DFT results

Task: estimate the PBEsol result for Zr$_3$NbCN$_3$ in P4/mmm, tetragonal.
Answer: volume 12 Å³ per atom

Q: What does SevenNet-l3i5 (machine-learned potential) give for Ti$_5$Mo$_2$ in I4/mmm, tetragonal (remark: doubtful: it relaxed to a cell whose proportions differ from the given one's by over 8%)?
A: The volume is 17 Å³ per atom.

Task: estimate the r²SCAN result for Nb$_3$Fe$_2$Ni in I4/mmm, tetragonal (remark: doubtful).
Answer: volume 15 Å³ per atom

Task: estimate the MACE-MPA-0 (machine-learned potential) result for Ta$_4$Mo$_3$ in C2/m, monoclinic (-0.5% (001) biaxial strain).
Answer: volume 17 Å³ per atom

Task: estimate the PBEsol result for Si5C in P2/m.
Answer: volume 16 Å³ per atom

Q: What does r²SCAN+D3(BJ) give for Cs2U2O7 in C2/m (+2.25% biaxial strain in the (001) plane)?
A: The volume is 20 Å³ per atom.

Q: What does LDA give for SiClF$_3$ in Cmc2$_1$, orthorhombic (at a pressure of 4 GPa)?
A: The volume is 14 Å³ per atom.

Q: What does HSE06 give for HfSi$_3$C$_4$ in Amm2, orthorhombic (Amm2-type ordering)?
A: The volume is 12 Å³ per atom.

Q: What does PET-OMat-S (machine-learned potential) give for Cs4Mg2Cd2Sb3As in Fmm2 (at 0.5 GPa)?
A: The volume is 36 Å³ per atom.

Task: estimate the MACE-MPA-0 (machine-learned potential) result for ZrSe in P$\bar{6}$2m, hexagonal.
Answer: volume 23 Å³ per atom

Q: What does PBEsol give for AgNiAl2 in Pmma?
A: The volume is 14 Å³ per atom.

Q: What does r²SCAN+D3(BJ) give for C14H8Se2 in P21/c (+1% biaxial strain in the (100) plane)?
A: The volume is 12 Å³ per atom.
When unstrained C14H8Se2 (P21/c) is measured, the volume is 12.07 Å³/atom (298 K, diffraction).

Q: What does r²SCAN+D3(BJ) give for triclinic C₆H₁₄AgN₄O₁₂ in P-1 (+1% (001) biaxial strain)?
A: The volume is 9 Å³ per atom.

Q: What does PBEsol give for Al3P2As in P3m1 (at 4 GPa)?
A: The volume is 20 Å³ per atom.

Task: estimate the PBEsol result for TiCoPtAl in F$\bar{4}$3m, cubic.
Answer: volume 14 Å³ per atom

Task: estimate the PET-OMat-S (machine-learned potential) result for UGe$_2$ in Cmmm, orthorhombic (+3% (100) biaxial strain).
Answer: volume 21 Å³ per atom

Q: What does r²SCAN give for Sc$_2$In$_3$AlN$_6$ in P3m1, trigonal (+2.4% (0001) biaxial strain)?
A: The volume is 12 Å³ per atom.

Q: What does r²SCAN give for WCo$_4$ in I4/m, tetragonal?
A: The volume is 12 Å³ per atom.

Q: What does PBEsol give for CuNiO$_2$ in C2/m, monoclinic (↑↑ spin arrangement)?
A: The volume is 9 Å³ per atom.

Task: estimate the r²SCAN result for Pu$_2$SOF$_2$ in P$\bar{4}$m2, tetragonal (P$\bar{4}$m2-type order, 67% pairs of dissimilar atoms).
Answer: volume 18 Å³ per atom

Task: estimate the PET-OMat-S (machine-learned potential) result for CoPt$_2$Cu$_2$ in P$\bar{3}$m1, trigonal ([0001] axis strained uniaxially by +1.2%).
Answer: volume 14 Å³ per atom

Q: What does HSE06+D3 give for Kr in Im$\bar{3}$m, cubic (at a pressure of 1 GPa)?
A: The volume is 43 Å³ per atom.

Q: What does PBEsol give for Fe3Ni2 in P-3m1?
A: The volume is 12 Å³ per atom.

Task: estimate the PET-OMat-S (machine-learned potential) result for Ta4CoNi in Cmme.
Answer: volume 16 Å³ per atom

Task: estimate the PBEsol result for TiNbMo$_3$Al$_3$ in Pmm2, orthorhombic.
Answer: volume 15 Å³ per atom

Task: estimate the r²SCAN result for Na$_5$AgAs$_2$S$_8$ in Pm, monoclinic ([010] axis strained uniaxially by -1.5%).
Answer: volume 26 Å³ per atom

Q: What does PET-OMAD-S (machine-learned potential) give for NiSbSn in R$\bar{3}$m, rhombohedral (-1% (0001) biaxial strain)?
A: The volume is 20 Å³ per atom.

Task: estimate the HSE06 result for Rb$_2$Sn$_3$Te$_5$ in C2/m, monoclinic.
Answer: volume 40 Å³ per atom

Task: estimate the SCAN+rVV10 result for GaSCl in Amm2 (+0.75% biaxial strain in the (001) plane).
Answer: volume 26 Å³ per atom

Q: What does MACE-MPA-0 (machine-learned potential) give for VF3 in Pm-3m?
A: The volume is 15 Å³ per atom.
Experimentally, VF3 (R-3c) has a volume of 12.95 Å³/atom (diffraction).

Q: What does PBEsol give for ordered Cd$_{0.125}$Zn$_{0.875}$O in P3m1, trigonal (-1% (11$\bar{2}$0) biaxial strain)?
A: The volume is 12 Å³ per atom.

Task: estimate the PBEsol result for NiAgGe2 in P21/m.
Answer: volume 15 Å³ per atom